Calculated properties

With MACE-MPA-0 (machine-learned potential), we obtain for TiSn₂SiO₈ [No. 12] a lowest optical phonon at the zone centre (negative if imaginary) of 82.93 cm⁻¹. Calculations on ordered Sc₀.₅Ga₀.₅N [No. 8] with RPBE yield an electron effective mass of 0.28 electron masses. Calculations on Nb₂Mo₂CAs₃ [No. 156] with PET-MAD-S 1.6 (machine-learned potential) yield an elastic constant C44 of 158.6 GPa. Calculations on ZrCd₃ [No. 139] with GGA-PBE yield a density of states within about 0.2 eV of the Fermi level of 0.476 states/eV per atom. Calculations on Sr₂TiGeO₆ [No. 225] with GGA-PBEsol (remark: doubtful) yield a hole mass (harmonic mean over directions) of 1.054 m_e. With GGA-PBE, we obtain for a 2D sheet of ordered Sn₀.₂₅Ge₀.₇₅Se (isotropic in-plane strain of +0.8%) a calculated band gap of 1.22 eV. With GGA-PBEsol, we obtain for MgCuPCl [Pmm2] (-1.5% uniaxial strain along [100]) a density of states within about 0.2 eV of the Fermi level of 0.244 states/eV per atom and a mean Fermi velocity of 4.840 10⁵ m/s. Calculations on In3AlO6 [R3] (-1.2% biaxial strain in the (0001) plane) with GGA-PBEsol yield a lattice constant a of 5.269 Å, a lattice constant c of 14.22 Å, a density of 6.812 g/cm³, a mean distance to the nearest neighbour of 1.984 Å, a shortest distance from O to its first shell of neighbours of 1.906 Å and a longest distance from O to its first shell of neighbours of 2.268 Å. As measured, SiC (R3m) has a volume of 10.33 Å³/atom (diffraction). Calculations on SiC [No. 156] with GFN1-xTB (tight binding) yield a volume of 11.8 Å³ per atom. Measurements on Ba2CoMoO6 (Fm-3m) find a volume of 13.22 Å³/atom (diffraction). With GGA-PBE, we obtain for Ba₂CoMoO₆ [No. 225] a volume of 13.4 Å³ per atom. With GGA-PBEsol, we obtain for PdNi₆Al [No. 123] ((001) plane strained biaxially by -1.6%) a lattice constant a of 3.505 Å, a lattice constant c of 7.213 Å, a density of 9.099 g/cm³, a mean distance to the nearest neighbour of 2.478 Å, a shortest distance from Pd to its first shell of neighbours of 2.478 Å and a longest distance from Pd to its first shell of neighbours of 2.548 Å. Calculations on Al₂NP [No. 156] with AM05 yield a formation energy of -0.61 eV per atom. With DFT-LDA, we obtain for GeGa₂Se₂Te₂ [No. 119] a volume of 23.3 Å³ per atom. With r²SCAN, we obtain for ordered Sc₀.₈₇₅Al₀.₁₂₅N [No. 42] a calculated band gap of 0.98 eV. In experiments on unstrained ZnS (8H, P63mc), the band gap is 3.83 eV. Calculations on 8H-ZnS (under uniaxial strain of +4.5% in the [0001] direction) with HSE06@PBE yield a calculated band gap of 2.87 eV. With r²SCAN, we obtain for Ca4As2Se [P-6m2] a volume of 37.0 Å³ per atom. With MACE-MPA-0 (machine-learned potential), we obtain for NaBiO₂ [No. 166] a bulk modulus of 61 GPa. Experiment gives unstrained BaCu2O2 (I41/amd) a = 5.722, c = 10.064 Å (diffraction). Calculations on BaCu₂O₂ [No. 141] ((100) plane strained biaxially by -4.5%) with r²SCAN (remark: doubtful) yield a lattice constant c of 9.607 Å and a shortest distance from Ba to its first shell of neighbours of 2.451 Å. With HSE, we obtain for a 2D sheet of Bi₃GaSe₃Te₃ a calculated band gap of 1.02 eV. With GGA-PBEsol, we obtain for PbTiO2Te [P4mm] an elastic Debye temperature of 278.0 K. With SevenNet-0 (machine-learned potential), we obtain for YSn₃ [No. 225] (using the YCd₃ cell parameters) (remark: without LO-TO splitting) a highest zone-center phonon of 107 cm⁻¹. When SiO2 (P42/mnm) is measured, the optical gap is 8.75 eV (single crystal, 290 K, optical absorption threshold). With HSE06@PBE, we obtain for stishovite (SiO₂) a calculated smallest direct gap of 7.160 eV. With PET-OMAD-S (machine-learned potential), we obtain for SnGeSi [No. 44] (under uniaxial strain of +3% in the [100] direction) a volume of 25.6 Å³ per atom. With r²SCAN, we obtain for ZrNbNi₂ [No. 6] a lattice constant a of 3.194 Å, a lattice constant b of 3.972 Å, a lattice constant c of 5.119 Å, a density of 8.094 g/cm³, a mean distance to the nearest neighbour of 2.568 Å and a β of the conventional cell of 107.7 °. With mBJ, we obtain for Sc₂InAlO₆ [No. 146] ((0001) plane strained biaxially by -1%) an electron effective mass of 2.74 electron masses. Calculations on Y3AlO6 [R3] (-3.6% uniaxial strain along [11-20], other dimensions held) with HSE06@PBE yield a calculated band gap of 6.62 eV. With GGA-PBEsol, we obtain for Mn₂CoNiSb₂ [No. 160] (12 GPa) a calculated band gap of 0.00 eV. Calculations on Mg₃S₂Se [No. 119] with GGA-PBEsol yield a shear modulus (Hill average) of 16.94 GPa, a Young's modulus (Hill average) of 46.04 GPa, an elastic constant C11 of 83.43 GPa, an elastic constant C12 of 31.85 GPa and an elastic constant C13 of 48.16 GPa. With GGA-PBEsol, we obtain for TiSiN₂O [No. 9] (+1% uniaxial deformation along [001], cell otherwise fixed) a calculated band gap of 2.47 eV. With revPBE, we obtain for VWO₅ [No. 107] a density of states within about 0.2 eV of the Fermi level of 0.333 states/eV per atom. Experimentally, NaFeO2 (Pna21) has a volume of 13.60 Å³/atom (diffraction). Calculations on NaFeO2 [C2/m] with PET-OMat-S (machine-learned potential) (remark: doubtful) yield a volume of 11.0 Å³ per atom. Calculations on SiGe7 [P3m1] with GFN1-xTB (tight binding) (remark: without LO-TO splitting) yield a highest zone-center phonon of 316 cm⁻¹.